According to HSE06, an Al2AsSb(11-20) slab (space group R3m) (t_film = 10.6 Å) has a calculated direct band gap of 1.678 eV.

According to PBE0@PBE, a SiCO4(110) slab (space group C2221) (t_film = 4.4 Å) has a calculated direct band gap of 9.232 eV.

According to HSE06@PBE, Ag2BrI (space group R3m) has a calculated direct band gap of 2.113 eV.

According to PBEsol, Sr2OS (space group R-3m) has a calculated direct band gap of 2.795 eV.

At the HSE06@PBE level, the (11-20) surface of BaGeF6 (space group R-3m) (3.7 Å film) shows a calculated direct band gap of 8.211 eV.

According to HSE06@PBE, an orthorhombic perovskite barium zirconium sulfide(001) slab (t_film = 3.5 Å) has a calculated direct band gap of 1.902 eV. In the lab, bulk BaZrS3 (Pnma) shows a band gap of 1.88 eV (powder, diffuse reflectance).

At the TPSS level, a 2D sheet of orthorhombic germanium monosulfide (space group Pnma) (number of layers: 3) shows a calculated direct band gap of 1.477 eV. In experiments on bulk GeS (Pnma), the smallest direct gap is 1.6 eV (single crystal, room-temperature absorption).

According to LDA, Sc3In2N5 (space group C2/m) has a calculated direct band gap of 1.298 eV.